With r²SCAN, we obtain for scheelite-type BaWO4 [I41/a, no. 88] (under an applied pressure of 4.5 GPa) a lowest optical phonon frequency at Γ (imaginary shown as negative) of 59.42 1/cm, a mean high-frequency relative permittivity of 3.423, a direction-averaged n(0) of 1.850 and an extraordinary minus ordinary refractive index of 0.004. Measurements on BaWO4 (tetragonal, I41/a) at ambient pressure find a refractive index of 1.84 (at 1064 nm). With GGA-PBEsol, we obtain for chalcopyrite CuGaS2 [I-42d] (-1.5% biaxial strain in the (001) plane) an atomic volume of 18.0 Å3/atom. Measurements on unstrained CuGaS2 (I-42d) find a volume of 18.75 Å³/atom (diffraction). With HSE, we obtain for ZnO [P63/m, no. 176] a calculated band-gap energy of 2.72 eV. Measurements on ZnO (phase not stated) find a band gap of 3.44 eV (direct, extrapolated to 0 K). Calculations on RhAsTe [Pca21, no. 29] with DFT-LDA (remark: doubtful: it includes the strain energy of another functional's geometry) yield a ΔHf of -0.52 eV/atom.